Q: What does DFT-r2SCAN give for Mg2CdIn2SiO8 (Cm) (-1.6% biaxial strain in the (001) plane)?
A: The atomic volume is 12 A^3/atom.

Q: What does DFT-PBEsol give for Nb2CN (R-3m) (+1.5% biaxial strain in the (10-10) plane)?
A: The atomic volume is 11 A^3/atom.

Q: What does PET-MAD-S 1.6+D3(BJ) (machine-learned potential) give for Mg3ZnS3Se (Pm)?
A: The atomic volume is 22 A^3/atom.

Q: What does DFT-PBEsol give for Fe13Ni3 (P4/mmm)?
A: The atomic volume is 11 A^3/atom.

Task: estimate the DFT-r2SCAN result for Ta2CN (P3m1).
Answer: atomic volume 14 A^3/atom

Experiment gives unstrained FePO4 (P3121) a volume of 13.73 Å³/atom (diffraction).
Task: estimate the DFT-PBE result for ferric phosphate (Cmcm) (-2% biaxial strain in the (001) plane).
Answer: atomic volume 11 A^3/atom

When ZnTe (F-43m) is measured, the volume is 28.22 Å³/atom (diffraction).
Task: estimate the DFT-r2SCAN result for ZnTe (P6222).
Answer: atomic volume 26 A^3/atom

Q: What does DFT-PBEsol give for Mg2CuTi (P4/mmm) (at 16 GPa)?
A: The atomic volume is 14 A^3/atom.

Task: estimate the r2SCAN+D3(BJ) result for SnPtSe4 (P-3m1).
Answer: atomic volume 24 A^3/atom

Q: What does PET-OMAD-S+D3(BJ) (machine-learned potential) give for LaTiTaO6 (Pna21) (-2.25% biaxial strain in the (001) plane)?
A: The atomic volume is 12 A^3/atom.

Q: What does DFT-PBE give for PrCo9Si4 (I4/mcm)?
A: The atomic volume is 12 A^3/atom.

Q: What does Tersoff (force field) give for GeSi5 (C2/m) (-1.5% uniaxial strain along [001])?
A: The atomic volume is 20 A^3/atom.